Simulation summary

HSE06 gives ZnNi2IrO6 (R3, no. 146) a calculated E_gap of 0.82 eV. HSE06 gives Ag2PbPuCl8 (P-1) a calculated E_gap of 0.87 eV. HSE06 gives La3BiTe2 (Cmmm) a calculated E_gap of 0.00 eV. r2SCAN predicts that La8Al3Ge9 (C2/m, no. 12) has a calculated E_gap of 0.00 eV. HSE06 predicts that Rb2SrSn2S4 (C2/m, no. 12) has a calculated E_gap of 1.37 eV. r2SCAN gives AgPoF6 (Fm-3m, no. 225) a calculated E_gap of 0.00 eV. HSE06 gives Na2UZr2S6 (C2/m, no. 12) a calculated E_gap of 0.00 eV. HSE06 predicts that Y2SeI2 (R-3m) has a calculated E_gap of 0.00 eV. r2SCAN gives NaPdInF6 (P-31c, no. 163) a calculated E_gap of 2.44 eV. HSE06 predicts that Sr2MgAsP (Cmc2_1, no. 36) has a calculated E_gap of 1.81 eV. HSE06 predicts that YS2Br2 (P-1, no. 2) has a calculated E_gap of 2.40 eV. HSE06 predicts that Li2CeCmMo4O16 (P-4, no. 81) has a calculated E_gap of 2.30 eV. HSE06 predicts that Sr5Ir6O18 (Im-3) has a calculated E_gap of 0.00 eV. HSE06 predicts that Ni3TiSn2(PO4)6 (R3, no. 146) has a calculated E_gap of 3.54 eV. r2SCAN gives Y2Pd3Ag2 (C2/m, no. 12) a calculated E_gap of 0.00 eV. HSE06 gives CuAl2AsSe2 (I-4m2, no. 119) a calculated E_gap of 1.83 eV. r2SCAN gives Co2HfGe (Fm-3m, no. 225) a calculated E_gap of 0.00 eV. r2SCAN+U+rVV10 gives In3Ti2Cl9 (Cmc21) a calculated E_gap of 1.63 eV. HSE06 gives SrPuO4 (C2/m, no. 12) a calculated E_gap of 1.38 eV. HSE06 predicts that Cs2AgCeCl6 (Fm-3m, no. 225) has a calculated E_gap of 4.74 eV. GW (G0W0 from r2SCAN) predicts that Ge2SeS (P21/m) has a calculated E_gap of 1.72 eV. When Ge2SeS (alloy, Pnma) is measured, the band gap is 1.38 eV (polarised absorption and photoreflectance). HSE06 gives Ba6As3P (P2_1/c, no. 14) a calculated E_gap of 1.29 eV. HSE06 predicts that Fr2NaMgF6 (Fm-3m, no. 225) has a calculated E_gap of 0.00 eV. HSE06 predicts that hafnium dioxide (C2/m, no. 12) has a calculated E_gap of 6.59 eV. Measurements on HfO2 (monoclinic, P21/c) find a band gap of 5.8 eV.